LDA run on CSi11 (C2, no. 5) (remark: doubtful: the gap is so narrow that the bands may be inverted) finished: hole mass (harmonic mean over directions) = 0.245 m_e
PBE+U run on CdMn3Rh8O16 (P-4m2, no. 115) finished: net magnetic moment = 0.18 μB/atom
PBE run on rock-salt TiN (Fm-3m), +1.5% biaxial strain in the (110) plane finished: density of states within about 0.2 eV of the Fermi level = 0.435 states/eV per atom, mean Fermi velocity = 6.824 10⁵ m/s, energy relative to the unstrained cell = 7.709 meV/atom, mean in-plane stress, positive in tension = 8.246 GPa
PBE+D3(BJ) run on AuGaSeTe (P3m1, no. 156) finished: density of states within about 0.4 eV of the Fermi level = 0.458 states/eV per atom
rev-vdW-DF2 run on GeSb2SeTe3 (Cm, no. 8) finished: shortest distance from Te to its first shell of neighbours = 2.847 Å, longest distance from Te to its first shell of neighbours = 3.313 Å
r2SCAN run on Sn5Si3C2 (Cm) finished: formation energy = 0.50 eV/atom
MACE-MPA-0 (machine-learned potential) run on Ni3Zn3Sn2 (Pmm2, no. 25) (remark: without LO-TO splitting) finished: highest zone-center phonon frequency = 199 cm-1
optB88-vdW run on CuTe (P6_3/mmc, no. 194), at 2.5 GPa finished: volume = 25.3 Å³/atom; vs measured: CuTe (Pmmn) at ambient pressure: volume = 21.37 Å³/atom (diffraction)
PET-OMAD-S (machine-learned potential) run on SnCd4SeTe4 (R3m, no. 160) finished: lowest optical phonon at the zone centre (negative if imaginary) = 23.71 cm⁻¹
PBE run on La2RuAlO6 (Fm-3m, no. 225) finished: net magnetic moment = 0.09 μB/atom
MACE-MPA-0 (machine-learned potential) run on Ag3In4 (I4/mmm, no. 139) finished: formation energy = 0.01 eV/atom
PBE+D3(BJ) run on WMo2VS8 (P3m1), +3% uniaxial strain along [11-20] finished: volume = 17.4 Å³/atom
LDA run on Mo2SSe2Te (P3m1), P3m1 order with 27% unlike pairs finished: calculated band gap = 0.18 eV
HSE06@PBE run on A-La2O3, +0.8% equibiaxial strain in (0001) finished: calculated smallest direct gap = 5.844 eV; vs measured: La2O3 (C-form, Ia-3): optical gap = 5.6 eV (film, onset of strong absorption, UV absorption edge)
PBE+D3(BJ) run on NbMo3S7Se (P3m1, no. 156) finished: volume = 17.8 Å³/atom
PBEsol run on LiGaS2 (Amm2, no. 38) finished: volume = 18.7 Å³/atom; vs measured: LiGaS2 (Pna21): volume = 19.90 Å³/atom (diffraction)
PBE+D3(BJ) run on Mo2ReS5Se (P3m1, no. 156) finished: volume = 17.5 Å³/atom
PBE run on Ti4Co7Ge6 (Im-3m, no. 229) finished: lattice constant a = 7.658 Å, density = 7.690 g/cm³, mean distance to the nearest neighbour = 2.466 Å, shortest distance from Co to its first shell of neighbours = 2.391 Å, longest distance from Co to its first shell of neighbours = 2.396 Å
HSE06@PBE run on HgPSe2S, freestanding sheet finished: ionization energy = 6.30 eV
LDA run on ScFeGe (P-62m, no. 189), -0.5% equibiaxial strain in (10-10) finished: net magnetic moment = 0.51 μB/atom
rev-vdW-DF2 run on Ca2CuO2Cl2 (I4/mmm, no. 139) finished: volume = 15.9 Å³/atom; vs measured: volume = 15.99 Å³/atom (diffraction)
PBEsol run on RuCo (R-3m, no. 166) (remark: not the ground state) finished: volume = 11.9 Å³/atom
MACE-MPA-0+D3(BJ) (machine-learned potential) run on YLuO3 (R32, no. 155) (remark: without LO-TO splitting) finished: highest zone-center phonon frequency = 588 cm-1
r2SCAN run on Ag2HOI (Pnma, no. 62) finished: mean electron effective mass = 0.35 m_e